DFT results

4H-gallium selenide
functional: SevenNet-0+D3(BJ) (machine-learned potential)
cell volume per atom: 24.8 Å³ per atom
measured: volume 24.41 Å³/atom (diffraction)